Simulation summary

crystal; symmetry; case; method; band gap by PBEsol+U+V [eV]; lab value
Ca3Co3Fe2O12; Ia-3d; element: Co; PBEsol+U+V (U and V by linear response); 1.83; -
W2Mn3Br12; No. 12; element: W; PBEsol+U+V (U and V by linear response); 3.03; -
rock-salt MnO; No. 225; element: Mn; PBEsol+U+V (U and V by linear response); 1.92; band gap = 3.9 eV
FeCsO2; No. 92; element: Fe; PBEsol+U+V (U and V by linear response); 3.72; -